Calculated properties

compound, symmetry, system, functional, remark, result, experiment
half-Heusler TaRhSn, -, (001) plane strained biaxially by +3%, DFT (PBEsol), -, theoretical smallest direct gap 1.121 eV, -
trigonal ordered RuSi0.5Ge1.5, P3m1, lattice parameters set to Sn2SiGe3 values, TPSS, "doubtful: a control may not isolate what it is meant to, or may not be quite as described", density of states within about 0.2 eV of the Fermi level 0.755 states/eV per atom, -
Lu2PdAg, P4/mmm, on the lattice of Y2PdAg, DFT (PBEsol), doubtful, mean Fermi velocity 5.484 10⁵ m/s, -
Ag2CdSiSe4, Pmn21, -, PET-OMat-S (machine-learned potential), -, formation energy -0.4 eV per atom, -
tetragonal ordered Ga0.2Al0.8P, I-4, (110) plane strained biaxially by +0.5%, DFT (PBEsol), -, lowest optical phonon at the zone centre (negative if imaginary) 131.5 cm⁻¹; mean electronic relative permittivity 8.746; long-wavelength refractive index (mean over directions) 2.958, -
orthorhombic CsAuMnTe2, Cmme, lattice parameters set to CsAuHgTe2 values, DFT (PBEsol), without LO-TO splitting, highest zone-center phonon 203 cm⁻¹, -
BeZnSTe, R3m, +0.8% uniaxial strain along [0001], DFT (r2SCAN), -, "energy relative to the unstrained cell 0.521 meV/atom; uniaxial stress, positive in tension 0.975 GPa", -
orthorhombic WRuIrCo, Pmmm, -, r2SCAN+rVV10, -, volume 13 Å³ per atom, -
tetragonal InSn3, I4/mmm, -, hybrid DFT (HSE06), -, theoretical band gap 0.0 eV, -
spinel MgV2O4, Fd-3m, uniaxial strain ε = +0.8% along [001], DFT (PBEsol), not the ground state, volume 10 Å³ per atom, unstrained MgV2O4 (Fd-3m): volume = 10.66 Å³/atom (diffraction)
tetragonal Li2MgZnSb2, P-4m2, -, DFT (PBEsol), without LO-TO splitting, highest zone-center phonon 351 cm⁻¹, -
beta-cristobalite-type germanium(IV) oxide, I-42d, -, DFT (PBEsol), doubtful: two programs disagree under PBEsol, lattice thermal conductivity along the c axis at 300 K 7.502 W/(m K), "GeO2 (P42/mnm): thermal conductivity = 52.9 W/(m K) (film, 1100 nm, along c, 300 K, time-domain thermoreflectance)"
orthorhombic TiPt4Al, Cmmm, (001) plane strained biaxially by +3%, optB88-vdW, -, density of states within about 0.2 eV of the Fermi level 0.424 states/eV per atom, -
tetragonal Co2IrZn, P4/mmm, -, AM05, -, density of states within about 0.2 eV of the Fermi level 1.651 states/eV per atom; mean Fermi velocity 1.977 10⁵ m/s; spin polarisation near the Fermi level -70.67 %; largest spin moment on one atom 1.732 μB, -
trigonal Ca2In2S5, P-3m1, (0001) plane strained biaxially by -0.8%, vdW-DF2, -, lowest optical phonon at the zone centre (negative if imaginary) 26.35 cm⁻¹, -
hexagonal FrInTe2, P6_3/mmc, -, DFT (r2SCAN), -, volume 39 Å³ per atom, -
MgZn2Se3, P31m, -, DFT (PBEsol), -, volume 24 Å³ per atom, -
montroydite (mercury monoxide), Pnma, (001) plane strained biaxially by +2%, PET-OMAD-S+D3(BJ) (machine-learned potential), -, "energy relative to the unstrained cell 3.448 meV/atom; mean in-plane stress, positive in tension 1.800 GPa", -
triclinic KCdSbI5Br, P1, -, DFT (PBEsol), -, density 4.420 g/cm³; mean distance to the nearest neighbour 2.936 Å; lattice constant a 7.504 Å; lattice constant b 7.506 Å; lattice constant c 7.507 Å; mean distance from the I site to its 2 nearest neighbours 2.986 Å, -
cubic ordered Mg0.75Hg0.25Te, P-43m, -, PET-OMAD-S (machine-learned potential), -, bulk modulus 39 GPa, -
RbK3Zn2As2H2, Pm, -2.4% uniaxial strain along [001], DFT (PBEsol), -, volume 25 Å³ per atom, -
orthorhombic Ru2C, Pnnm, lattice parameters set to Co2C values, PBEsol+SOC, -, density of states within about 0.2 eV of the Fermi level 0.802 states/eV per atom, -
trigonal ScGeIO6, P312, lattice parameters set to ScPbIO6 values, mBJ, -, theoretical smallest direct gap 3.333 eV, -
triclinic Cd2SnPbGe2P2As2, P1, (100) plane strained biaxially by -1.6%, MACE-MPA-0 (machine-learned potential), -, lowest optical phonon at the zone centre (negative if imaginary) 26.92 cm⁻¹, -
rhombohedral Cd3ZnSeTe3, R3m, -, Stillinger-Weber (force field), -, bulk modulus 49 GPa, -
AuCd-type NbPt, -, -, optB88-vdW, -, density of states within about 0.2 eV of the Fermi level 0.884 states/eV per atom; mean Fermi velocity 3.996 10⁵ m/s, -
CrGa2O4, P-3m1, -, rVV10, without LO-TO splitting, highest zone-center phonon 542 cm⁻¹, -
triclinic NaSr2InI5Br, P1, -, PBEsol+D3, -, theoretical band gap 3.2 eV, -
monoclinic NaAsS2, C2/c, -, DFT (r2SCAN), -, theoretical smallest direct gap 1.689 eV, NaAsS2 (P21/c): band gap = 2.23 eV
tetragonal Hf2AgNi3Al2, P-4m2, -, HISS+SOC, -, volume 15 Å³ per atom, -
tetragonal ordered Sn0.3Si0.7, I-4m2, lattice parameters set to Ge3Si7 values, DFT (r2SCAN), without LO-TO splitting, highest zone-center phonon 549 cm⁻¹, -
rhombohedral B2NP, R3m, "(0001) plane strained biaxially by +1.5%, remaining dimensions unchanged", HISS, -, theoretical band gap 1.7 eV, -